Calculated properties

## orthorhombic ZrHfGe2O8 (space group No. 38)
GGA-PBE results
mean electron mass: 0.26 electron masses

## monoclinic ZnMn2CdTe4 (space group No. 6)
HSE06 hybrid DFT results
net moment: 1.25 μB per atom

## triclinic Al3GaIn2P2N4 (space group No. 1), +1.2% biaxial strain in the (001) plane
PET-OMat-S+D3(BJ) (machine-learned potential) results
volume: 15.0 Å³ per atom

## orthorhombic VTaN2 (space group No. 38)
GGA-PBEsol results
density of states within about 0.4 eV of the Fermi level: 0.156 states/eV per atom

## trigonal Bi5SbTe6 (space group No. 156)
PBE+D3(BJ) results
energy of formation: -0.18 eV per atom

## trigonal Cd2Hg2S3Se (space group No. 156)
PBE+D3 results
lowest optical phonon at the zone centre (negative if imaginary): 19.93 cm⁻¹

## hexagonal Sn2Au3Cu3 (space group No. 187)
MACE-MPA-0 (machine-learned potential) results
volume: 17.5 Å³ per atom

## orthorhombic NiPtV (space group No. 47), +3% biaxial strain in the (001) plane, other dimensions held
DFT-LDA results
density of states within about 0.2 eV of the Fermi level: 0.905 states/eV per atom

## orthorhombic Pb2InLiO6 (space group No. 25), on the lattice of LiInSn2O6
GGA-PBE results
remark: doubtful: the gap is so narrow that the bands may be crossed or inverted
theoretical smallest direct gap: 0.260 eV

## hexagonal Ti5HfN6 (space group No. 187)
MACE-MPA-0 (machine-learned potential) results
elastic constant C44: 132.4 GPa

## MoReS2Se2 (space group P3m1)
SCAN results
density of states within about 0.2 eV of the Fermi level: 0.438 states/eV per atom

## orthorhombic ZrAl2PbO6 (space group No. 44)
DFT-LDA results
remark: doubtful: it includes the strain energy of another functional's geometry
energy of formation: -3.08 eV per atom

## tetragonal ordered MgSe0.5S0.5 (space group No. 115)
r²SCAN+rVV10 results
elastic constant C33: 69.19 GPa
elastic constant C44: 28.53 GPa
Poisson's ratio (Hill average): 0.349
longitudinal speed of sound in a polycrystal: 5.468 km/s
transverse speed of sound in a polycrystal: 2.635 km/s
elastic Debye temperature: 305.2 K

## Ti2Pt2GeSi (space group P-4m2)
DFT-LDA results
lowest optical phonon at the zone centre (negative if imaginary): 114.6 cm⁻¹

## VPt3 (space group Pm-3m)
DFT-LDA results
density of states within about 0.2 eV of the Fermi level: 1.082 states/eV per atom
mean Fermi velocity: 2.677 10⁵ m/s
spin polarisation near the Fermi level: 73.90 %
largest spin moment on one atom: 1.416 μB
observed: VPt3 (phase not stated): ordered moment 1 μB (for V, 1.7 K, atomically ordered)

## orthorhombic ScMgGe2 (space group No. 38)
r2SCAN meta-GGA results
density of states within about 0.2 eV of the Fermi level: 0.428 states/eV per atom
mean Fermi velocity: 4.590 10⁵ m/s

## trigonal Sn3S4Se2 (space group No. 164), +0.75% biaxial strain in the (0001) plane
PBE+D3(BJ) results
volume: 23.6 Å³ per atom

## MgZn7S6Se2 (space group P3m1), +1.5% biaxial strain in the (0001) plane
GGA-PBEsol results
mean electron mass: 0.15 electron masses

## monoclinic InSc4YN6 (space group No. 8), +2% biaxial strain in the (100) plane
r2SCAN meta-GGA results
mean in-plane stress, positive in tension: 6.679 GPa

## trigonal AlBAs2 (space group No. 164)
optB86b-vdW results
volume: 16.2 Å³ per atom

## monoclinic Hg3Cd2Se2Te3 (space group No. 8)
revPBE results
energy of formation: -0.40 eV per atom

## cubic NiTiSi (space group No. 216)
GGA-PBEsol results
lattice constant a: 5.517 Å
density: 5.326 g/cm³
mean distance to the nearest neighbour: 2.389 Å

## rhombohedral Al4InP2As3 (space group No. 160), +1% uniaxial strain along [0001]
GGA-PBEsol results
volume: 23.0 Å³ per atom

## trigonal Au3CsS2 (space group No. 164)
GGA-PBE results
hole mass (harmonic mean over directions): 0.687 m_e

## trigonal Zn2NCl (space group No. 156), +3% biaxial strain in the (0001) plane
SevenNet-0+D3(BJ) (machine-learned potential) results
volume: 17.8 Å³ per atom

## trigonal Mg2CaAs2 (space group No. 164)
SevenNet-l3i5+D3(BJ) (machine-learned potential) results
bulk modulus: 57 GPa

## trigonal ordered Cd0.5Mg0.5Te (space group No. 156), +1.6% biaxial strain in the (0001) plane
GW (G0W0@PBEsol) results
theoretical band gap: 2.06 eV

## monoclinic Ti2Hf (space group No. 12), +2.4% uniaxial strain along [001]
PET-OMat-S (machine-learned potential) results
energy relative to the unstrained cell: 3.810 meV/atom
uniaxial stress, positive in tension: 2.612 GPa

## trigonal ScLiS2 (space group No. 156)
HSEsol results
theoretical smallest direct gap: 2.497 eV

## rhombohedral InNaS2 (space group No. 166)
GGA-PBEsol results
remark: without LO-TO splitting
top optical phonon: 285 cm⁻¹
observed: InNaS2 (rhombohedral layered, R-3m): highest zone-centre phonon 293 cm⁻¹ (film, 300 K, Raman)

## monoclinic MnCdTe2 (space group No. 6)
PBE+U results
volume: 35.0 Å³ per atom

## TaFeSb (space group F-43m), on the lattice of VFeSb
MACE-MPA-0 (machine-learned potential) results
lowest optical phonon at the zone centre (negative if imaginary): 161.4 cm⁻¹